Calculated properties

Compound  Space group  System  experimental value  Method  Remark  Result
VW2N3  Amm2  Sn substituting for W (site 1 of 2), 10% Sn  -  r²SCAN  -  average DOS within approximately ±0.4 eV of the Fermi level 0.461 states/eV per atom
hexagonal close-packed Tc  -  (0001) face, 4.4 Å film  -  PW91  -  average DOS within approximately ±0.2 eV of the Fermi level 1.133 states/eV per atom
Li6TeO6  #148  (10-11) face, 15.0 Å film  -  PBEsol  doubtful: it includes the strain energy of another functional's geometry  E_surf 0.51 J/m²
FeBC  #186  (10-10) face, 7.1 Å film  -  LDA  -  E_vac − EF 4.59 eV
Ge2NI  #31  nanosheet, 1 layer  -  rev-vdW-DF2  -  formation energy 0.14 eV per atom
potassium lithium selenide (KLiSe)  #129  -  a = 4.517, c = 7.241 Å (diffraction)  PBEsol  -  lattice constant a 4.454 angstrom; c lattice constant 7.184 angstrom
zirconium niobium carbide (ZrNbC2)  #166  (11-20) face, 9.6 Å film  -  PBEsol  -  average DOS within approximately ±0.2 eV of the Fermi level 0.372 states/eV per atom
tantalum vanadium carbide (TaVC2)  #123  (110) face, 8.6 Å film  -  PBEsol  -  E_vac − EF 3.88 eV
In3NAs2  #156  germanium replacing arsenic (Ge_As) (site 1 of 2), 25% Ge  -  PBE  -  average DOS within approximately ±0.4 eV of the Fermi level 0.193 states/eV per atom
ordered In0.5Al0.5Sb  #122  (110) face, 9.0 Å film  -  PW91  -  calculated minimum direct energy gap 1.215 eV
SbPO4  #11  nanosheet, 2 layers  -  r²SCAN+rVV10  doubtful  electron effective mass 3.77 m_0
ordered AlP0.25As0.5Sb0.25  #156  (11-20) face, 4.1 Å film  -  PBE  -  E_surf 0.49 J/m²
hexagonal CdS  -  neutral sulfur-site vacancy (V_S), 36-atom cell, Cd-rich  -  PBEsol  -  formation enthalpy 1.54 eV
ordered YAl2.5In0.5  #139  -  -  PET-MAD-S 1.6 (machine-learned potential)  -  polycrystalline shear modulus in the Voigt-Reuss-Hill approximation 53.28 GPa; VRH Young's modulus 126.7 GPa; ω_max(Γ) of the simulation cell 284.4 cm^-1; mixing enthalpy with respect to Pm-3m YAl3 and Pm-3m YIn3 26.05 meV atom⁻¹; polycrystalline Poisson's ratio ν (Hill average) 0.189; longitudinal sound velocity vl (polycrystalline) 5.604 km s⁻¹
SnSTe  #216  -  -  PET-MAD-S 1.6 (machine-learned potential)  -  atomic volume 29.1 Å3/atom
BaSrTi2O6  Cm  neutral O interstitial, 30-atom cell, from the pure elements  -  PBE  doubtful: it includes the strain energy of another functional's geometry  formation enthalpy 2.17 eV
PtCuAl4 intermetallic  #123  -  -  PBEsol  -  atomic volume 16.4 Å3/atom
TiZrC2  P4/mmm  (110) surface, 6.8 Å film  -  PET-OMAD-S (machine-learned potential)  -  E_surf 1.74 J/m²
Mg2Pb intermetallic  #225  (111) face, 15.9 Å film  -  PBEsol  -  E_surf 0.45 J/m²
Na9SbP2  #71  -  -  PBEsol  doubtful: the cell and its end members may not have kept one structure  mixing enthalpy with respect to Fm-3m Na3P and Fm-3m Na3Sb 8.193 meV atom⁻¹
ordered Sn0.5Si1.5GeC  #25  boron replacing carbon (B_C) (next to 4 Si), 1 in 8  -  PBEsol  -  average DOS within approximately ±0.4 eV of the Fermi level 0.238 states/eV per atom
ordered CdS0.25Se0.25Te0.5  #160  arsenic replacing tellurium (As_Te) (site 2 of 2), 1 in 8  -  PBE  doubtful: the moment doesn't fit the electron count, so bands are partly filled on this k-mesh  total spin moment ms of the cell 0.557 μ_B; largest atomic spin magnetic moment 0.091 μ_B
phenacite-type Ge3N4  -  (0001) face, 6.2 Å film  -  HSE06@PBE  -  calculated minimum direct energy gap 2.110 eV
IrO2  P42/mnm  (001) surface, 6.4 Å film  -  PBE  -  average nearest-neighbor distance ⟨dNN⟩ 1.925 angstrom; separation of the film's two opposite outermost atomic planes 4.865 angstrom; separation of the closest pair of atoms 1.899 angstrom
Fe12SnPbBi2  P-6m2  -  -  PBEsol  -  magnetization M 1.82 μB per atom
WGeSi  #63  (010) face, 8.1 Å film  -  PBE  -  average nearest-neighbor distance ⟨dNN⟩ 2.592 angstrom; separation of the film's two opposite outermost atomic planes 7.193 angstrom; separation of the closest pair of atoms 2.491 angstrom
vanadium platinum silicide (VPt2Si3)  #26  neutral platinum-site vacancy (v_Pt) (next to 2 Pt, 5 Si and 3 V), 24-atom cell  -  LDA  -  average DOS within approximately ±0.4 eV of the Fermi level 0.383 states/eV per atom
chalcopyrite CdSiAs2  I-42d  (110) surface, 6.3 Å film  -  PBE  -  E_vac − E_VBM 5.08 eV
BaSrRuO4  I4mm  -  -  MACE-MPA-0 (machine-learned potential)  -  formation energy -2.17 eV per atom
platinum nickel silicide (PtNiSi2)  #31  (100) face, 5.2 Å film  -  PBEsol  -  E_vac − EF 4.78 eV
YLuSe2F2  R-3m  (11-20) surface, 4.0 Å film  -  HSE06  -  EA 3.26 eV
tin tantalum oxide (Sn2Ta2O7)  #227  -  volume 13.04 Å³/atom (diffraction)  SevenNet-0 (machine-learned potential)  -  atomic volume 14.1 Å3/atom